First-principles data

| compound | symmetry | case | functional | remark | calculated E_g^dir [eV] | experiment |
|---|---|---|---|---|---|---|
| rutile TiO2 | P42/mnm | (100) surface, 6.9 Å film | DFT (PBE) | - | 2.019 | bulk TiO2 (rutile, P42/mnm): smallest direct gap 3.2 eV |
| trigonal ScAlN2(11-20) | P3m1, No. 156 | 8.3 Å thick film | vdW-DF-C09 | - | 2.303 | - |
| orthorhombic MgCd3HgTe5(100) | Imm2, No. 44 | 4.7 Å thick film | DFT-LDA | - | 1.892 | - |
| monoclinic SnGeSSe | Pm, No. 6 | - | HSE06 hybrid DFT | - | 1.391 | - |
| orthorhombic strontium carbonate (SrCO3) | Pnma, No. 62 | - | PBE0@PBE | - | 7.204 | - |
| orthorhombic Sn3ZnO4 | Pmm2, No. 25 | two-dimensional structure, 2-layer | r2SCAN+D3(BJ) | - | 1.849 | - |
| Sb2Se3 | Pnma | sheet, 1 layer | PBE+D3(BJ) | - | 0.858 | bulk Sb2Se3 (orthorhombic, Pnma): smallest direct gap 1.17 eV (298 K) |
| CdSb | Pbca | (010) surface, 8.3 Å film | DFT-LDA | - | 0.862 | - |
| moganite (SiO2) | C2/c | (001) surface, 10.3 Å film | HSE06@PBE | - | 3.878 | bulk SiO2 (P42/mnm): optical gap 8.75 eV (single crystal, 290 K, optical absorption threshold) |
| trigonal MgZnSSe | P3m1, No. 156 | - | HSE06@PBE | - | 2.868 | - |
| hexagonal gallium(II) sulfide (GaS) | P63mc, No. 186 | two-dimensional structure, 3-layer | PBE0@PBE | - | 3.465 | bulk GaS (P63/mmc): smallest direct gap 2.92 eV (modulated reflectance at room temperature) |
| monoclinic TlGa3Ge4Te4 | Cm, No. 8 | two-dimensional structure, 1-layer | PBEsol+D3 | - | 0.483 | - |
| 4H-SnS2 | P63mc | sheet, 1 layer | revPBE+D3(BJ) | - | 1.855 | bulk SnS2 (CdI2 type (C6), P-3m1): smallest direct gap 2.88 eV (direct transition, optical absorption) |
| cubic ZrPtGe(110) | F-43m, No. 216 | 4.3 Å thick film | WC | doubtful: the gap is so narrow that the bands may be crossed or inverted | 0.373 | - |
| cubic sodium thioarsenate (Na3AsS4) | I-43m, No. 217 | (001) facet, 17.5 Å thick film | DFT (PBEsol) | - | 1.545 | - |
| Si2CGe | R3m | (11-20) surface, 3.4 Å film | r2SCAN meta-GGA | - | 0.889 | - |
| monoclinic SnSSe | C2/m, No. 12 | two-dimensional structure, 1-layer | PBE0@PBE | - | 2.486 | - |
| orthorhombic silver nitrite (AgNO2) | Imm2, No. 44 | - | optB86b-vdW | - | 1.772 | - |
| GaAl2PAs2 | P3m1 | (11-20) surface, 7.9 Å film | DFT-LDA | - | 1.349 | - |
| monoclinic HfTiS4 | C2/c, No. 15 | - | DFT (PBE) | - | 0.590 | - |
| monoclinic indium monoselenide | - | two-dimensional structure, 3-layer | HSE06@PBE | - | 2.128 | bulk InSe (layered): smallest direct gap 1.42 eV (optical) |
| zinc sulphide (ZnS) | - | (110)-cut slab, approx. thickness 10 Å, Te instead of the outermost S | HSEsol | - | 2.175 | - |
| InGaAlN3 | P3m1 | - | HSE06@PBE | - | 1.768 | - |
| orthorhombic HfZr3O8(010) | Immm, No. 71 | 10.4 Å thick film | DFT (PBE) | - | 2.686 | - |